Computed values

We ran MACE-MPA-0 (machine-learned potential) on ZnTiIrGa in F$\bar{4}$3m, No. 216 and found that its formation energy is -0.50 eV/atom.

When RuPd$_2$NiGe$_2$ in P$\bar{4}$m2, No. 115 is calculated with vdW-DF-cx, the density of states within about 0.2 eV of the Fermi level is 0.825 states/eV per atom.

When CaTaIr in P4/nmm (on the lattice of CaHfIr) is calculated with GGA-PBEsol, the resistivity times mean free path, ρλ (along c) is 71.66 10⁻¹⁶ Ω m².

We ran r²SCAN on Ba$_4$Se$_3$Te in Pmmm, No. 47 and found that its formation energy is -2.30 eV/atom.

As measured, unstrained Ba3Lu4O9 (R3) has a volume of 16.24 Å³/atom (diffraction). When Ba$_3$Lu$_4$O$_9$ in R3, No. 146 (biaxially strained by +2.4% in the (10$\bar{1}$0) plane) is calculated with r²SCAN, the volume is 16.7 Å³/atom.

When Ba$_2$ZnO$_2$Cl$_2$ in C2/m, No. 12 is calculated with GGA-PBEsol, the formation energy is -2.34 eV/atom.

We ran LDA on GeSi$_2$ in Imma, No. 74 (-3% biaxial (001) strain at constant perpendicular cell length) and found that its energy relative to the unstrained cell is 26.08 meV/atom and its mean in-plane stress, positive in tension is -7.209 GPa.

We ran HSE on RuRhPt$_2$Al$_4$ in P4mm, No. 99 and found that its formation energy is -1.16 eV/atom.

When Mg$_4$ZnSe$_5$ in R3m, No. 160 is calculated with mBEEF, the volume is 25.6 Å³/atom.

We ran HSE on HgHfF$_6$ in R$\bar{3}$, No. 148 (remark: doubtful) and found that its hole mass (harmonic mean over directions) is 0.893 m_e.

We ran r2SCAN+D4 on SrCaNBr in P63mc and found that its static dielectric constant is 12.9.

When YAlN$_2$ in C2/m, No. 12 is calculated with LDA, the transverse speed of sound in a polycrystal is 3.732 km/s and the elastic Debye temperature is 523.2 K.

We ran GGA-PBEsol on YScPdCu in F$\bar{4}$3m, No. 216 and found that its phonon-limited resistivity at 300 K is 26.2 μΩ cm.

When Sr$_2$CuPdCl$_8$ in Fmmm, No. 69 is calculated with LDA (remark: not the ground state), the largest spin moment on one atom is 0.000 μB.

We ran GGA-PBEsol on AlBAs$_2$ in P$\bar{4}$m2, No. 115 and found that its volume is 17.9 Å³/atom.

We ran r²SCAN on SrAg$_6$F$_8$ in R$\bar{3}$, No. 148 and found that its lattice constant a is 9.523 Å, its lattice constant c is 8.954 Å, its density is 6.283 g/cm³ and its mean distance to the nearest neighbour is 2.268 Å.

When Sr$_2$HgF$_6$ in Immm, No. 71 is calculated with r²SCAN, the formation energy is -3.36 eV/atom.

We ran HSE on Mg3ZnS4 in Cmmm and found that its calculated band gap is 2.25 eV.

We ran r²SCAN on AlSb in P63/mmc (+2% biaxial strain in the (0001) plane, other dimensions held) (remark: doubtful) and found that its energy relative to the unstrained cell is 7.859 meV/atom.

We ran PET-MAD-S 1.6+D3(BJ) (machine-learned potential) on AcGaF$_6$ in R$\bar{3}$m, No. 166 (at a pressure of 8 GPa) and found that its volume is 11.8 Å³/atom.

We ran rev-vdW-DF2 on Zr$_2$TiSe$_4$Te$_2$ in C2/m, No. 12 and found that its density of states within about 0.2 eV of the Fermi level is 0.290 states/eV per atom.

We ran optB88-vdW on rhombohedral WS$_2$ and found that its lowest optical phonon at the zone centre (negative if imaginary) is 289.1 cm⁻¹.

We ran HISS+SOC on Rb2InBiI6 in R-3 ((11-20) plane strained biaxially by -3.6%) (remark: doubtful: the gap is so narrow that the bands may be crossed or inverted) and found that its calculated smallest direct gap is 0.080 eV.

When Mo$_2$CuRh in I4/mmm, No. 139 is calculated with GGA-PBEsol (remark: doubtful), the resistivity from phonons at 300 K (in the basal plane) is 43.82 μΩ cm, the resistivity from phonons at 300 K (along c) is 77.07 μΩ cm, the electron-phonon coupling constant λ is 1.870 and the electrons' mean free path at 300 K is 2.056 nm.